DFT results

crystal; symmetry; case; functional; result; experimental value
scheelite SrWO4; I41/a; -; DFT (r2SCAN); formation energy -2.89 eV per atom; formation enthalpy = -398.3 kcal/mol, or -2.879 eV/atom (298 K)
O3 S1 Ti2; C2; -; DFT (PBEsol); volume 14.2 Å³ per atom; -
Br3 F1 K2 Pd1; Amm2; -; an optimally tuned hybrid (PBE-based, with a spin-orbit correction); calculated excess of the least direct gap over the band gap, by the optimally tuned hybrid 0.00 eV; -
La3 Th1; I4/mmm; -; DFT (PBEsol); "density 8.31 g/cm³; states at Fermi level 1.85 per eV per atom"; -
Sc2Cr3O12 (scandium chromate); P2_13; -; DFT (r2SCAN); "electronic permittivity 3.46; lowest optical vibration 51 cm⁻¹; highest vibration at Γ, with the longitudinal shift 1055 cm⁻¹; largest principal Born charge of Sc 6.94 e; largest principal refractive index 1.86"; -
SnSe2 (tin diselenide); P4_2/nmc; temperature: 300, bands: hse06, carriers: electrons, doping: 19; r2SCAN's bands fitted to HSE06's (with spin-orbit coupling); band gap of the bands used, in HSE06 with spin-orbit coupling 1.04 eV; -
BaPtBi; P-6m2; wavelength: 633, thickness: 10; DFT (PBEsol); "chroma C* 15; share of sunlight that a flat surface absorbs 53 %; transmittance of daylight through a film 10 nm thick 48 %; width of the hyperbolic range of photon energy 0.00 eV; contrast of the reflectance between polarisations at 633 nm 31 points; mean absorption of a small sphere in water from 400 to 700 nm 19.8 μm² per μm³"; -
Cu1 H1 S1; R3m; -; r2SCAN+rVV10; "density-of-states mass of the electrons 0.30 mₑ; electron mass in the lightest direction 0.19 mₑ; electron mass in the heaviest direction 0.79 mₑ; electrons' distance to the next band at their edge 4.48 eV; density-of-states mass of the holes 4.35 mₑ; hole mass in the lightest direction 0.41 mₑ"; -
LaSbSe; P4/nmm; -; r2SCAN+rVV10; calculated band gap 0.00 eV; -
BaO (barium oxide); P6_3/mmc; -; a calculation of effective masses (r2SCAN on HSE06's structure, without spin-orbit coupling); "hole mass in the lightest direction 1.299 mₑ; hole mass in the heaviest direction 1.574 mₑ; holes' distance to the next band at their edge 0.26 eV"; -
MoMnRh2; P4/mmm; -; DFT (r2SCAN); formation energy -0.30 eV per atom; -
Ba(BF4)2 (barium tetrafluoroborate); C2/m; -; DFT (r2SCAN); volume 12.6 Å³ per atom; volume = 12.61 Å³/atom (200 K, diffraction)
orthorhombic tantalum(V) nitride; -; -; DFT (r2SCAN); volume 12.8 Å³ per atom; volume = 12.82 Å³/atom (diffraction)
TaH; I-4m2; -; DFT (r2SCAN); "energy above competing phases 12 meV/atom; states at Fermi level 0.20 per eV per atom"; -
SrHfS3 (strontium hafnium sulfide); Pnma; -; an optimally tuned hybrid with spin-orbit coupling; calculated band gap 1.90 eV; -
ordered W0.5Mo0.5Te2; P-6m2; -; DD-r2SCANH with spin-orbit coupling; calculated band gap 0.85 eV; -